crystal & space group & system & theory & remark & calculated bandgap [eV] & experiment \\
\hline
Cd$_{2}$PbSTe$_{2}$ & Imm2 & biaxially strained by +1.5% in the (001) plane, cell otherwise fixed & DD-PBE0 & - & 1.60 & - \\
LaFeO$_{3}$ (lanthanum iron oxide) & R-3c & - & hybrid DFT (HSE06) & doubtful & 1.19 & - \\
B8 aluminium arsenide & - & under uniaxial strain of +2% in the [0001] direction, other dimensions fixed & TPSS & - & 0.00 & unstrained AlAs (cubic, F-43m): band gap = 2.16 eV (indirect) \\
Mn$_{4}$HfSc$_{5}$ & P4/mmm & - & hybrid DFT (HSE06) & - & 0.00 & - \\
Cs$_{2}$TeI$_{6}$ (cesium hexaiodotellurate(IV)) & Fm-3m & - & WC & - & 1.46 & band gap = 1.5 eV (indirect) \\
WC-type niobium(III) nitride & - & shear strain of +0.75% between the [1-100] and [0001] directions & rMS-RPBEl & - & 0.00 & unstrained NbN (Fm-3m): band gap = 0 eV (a metal, no gap) \\
ZnAu$_{2}$SiSe$_{4}$ & Pmn2$_{1}$ & uniaxially strained by -2% along [001] & hybrid DFT (HSE06) & - & 1.78 & - \\
C$_{3}$H$_{3}$BrN$_{2}$O$_{3}$ & P2$_{1}$/m & (100) biaxial strain, ε = -0.5% & HSEsol & - & 4.27 & - \\